X2 phase O5SiY2 / DFT-LDA / computed band gap 4.81 eV; vs experiment: optical gap = 6.69 eV (8 K)
C7H11NO5 (space group P-1, no. 2), uniaxially strained by -1% along [010] / r²SCAN (remark: doubtful) / electron effective mass 7.17 electron masses
S3W2 (space group P21/m, no. 11) / WC / density of states within about 0.2 eV of the Fermi level 0.365 states/eV per atom
Al2S4Te (space group C2/m, no. 12), using the In2TeS4 cell parameters / PBEsol+D3(BJ) / computed smallest direct gap 1.364 eV
O6SbSr2Ta (space group C2/m, no. 12), pressurized to 6 GPa / r²SCAN / density 6.901 g/cm³ / mean distance to the nearest neighbour 2.103 Å / shortest distance from Ta to another atom 1.982 Å
AgSe (space group I4/m, no. 87), uniaxially strained by +2.4% along [001] / PET-OMAD-S (machine-learned potential) / energy relative to the unstrained cell 5.194 meV/atom / uniaxial stress, positive in tension 2.911 GPa
Mn2FePb (space group P4/mmm) / GGA-PBEsol / formation energy 0.44 eV per atom
CsTaAs2O8 (space group C2/m) / GGA-PBEsol (remark: doubtful) / hole mass (harmonic mean over directions) 4.489 m_e
MnN4PZn2 (space group Amm2, no. 38) / MACE-MPA-0 (machine-learned potential) / shear modulus (Hill average) 68.77 GPa / Young's modulus (Hill average) 181.5 GPa / Poisson's ratio (Hill average) 0.320 / longitudinal speed of sound in a polycrystal 7.142 km/s / transverse speed of sound in a polycrystal 3.676 km/s / elastic Debye temperature 549.1 K
Ag2Br4CsTl (space group I222, no. 23) / r²SCAN / bulk modulus 11 GPa
Ce2Cl5O2 (space group Cmmm, no. 65) / r²SCAN / density of states within about 0.2 eV of the Fermi level 0.796 states/eV per atom
PdSn3 (space group Cmce, no. 64), biaxially strained by -1% in the (001) plane / SevenNet-0 (machine-learned potential) / volume 23.6 Å³ per atom; vs experiment: unstrained PdSn3 (Cmce): volume = 22.60 Å³/atom (diffraction)
B4CrNb4Os (space group P4/m, no. 83) / OFR2 / formation energy -0.66 eV per atom
Np (space group P4/nmm), +3% biaxial strain in the (001) plane, other dimensions held / GGA-PBEsol (remark: without LO-TO splitting) / highest zone-center phonon 128 cm⁻¹
Cd3ZnS4 (space group P-43m) / SCAN / electron effective mass 0.16 electron masses
MoSeTe (space group P63mc, no. 186) / r²SCAN (remark: doubtful: it includes the strain energy of another functional's geometry) / formation energy -0.50 eV per atom
beta-BeO / DFT-LDA / electron effective mass 0.61 electron masses
ErTi2Ga4 (space group I4/mmm) / OFR2 / magnetic moment 0.39 μB per atom; vs experiment: saturation moment per atom = 1.286 μB (magnetisation)
AgCaGa3 (space group I4mm, no. 107) / SCAN+rVV10 / density of states within about 0.2 eV of the Fermi level 0.325 states/eV per atom
ZrB12 (space group Fm-3m), -1% biaxial strain in the (001) plane / r²SCAN / density 3.688 g/cm³ / mean distance to the nearest neighbour 1.752 Å / shortest distance from Zr to its first shell of neighbours 2.719 Å / longest distance from Zr to its first shell of neighbours 2.752 Å / strain normal to the (001) plane 0.513 %; vs experiment: unstrained ZrB12 (cubic, Fm-3m): density = 3.63 g/cm³
theta-Al2O3 / DD-r2SCANH / computed smallest direct gap 8.769 eV; vs experiment: Al2O3 (R-3c): band gap = 8.8 eV
HfSSe (space group P63mc, no. 186), uniaxially strained by +0.75% along [1-100] / DD-RSH-CAM / computed band gap 1.47 eV
CsNa2NbSe4 (space group I-42m, no. 121) / GGA-PBEsol / shear modulus (Hill average) 5.70 GPa / Young's modulus (Hill average) 15.53 GPa / elastic constant C11 37.82 GPa / elastic constant C12 17.34 GPa / elastic constant C13 10.68 GPa
AsC3In5 (space group P63mc, no. 186) / GGA-PBEsol / reflectance at 589 nm 40.82 % / refractive index at 589 nm 3.939 / extinction coefficient at 589 nm 1.493 / refractive index at 193 nm 1.474 / extinction coefficient at 193 nm 2.350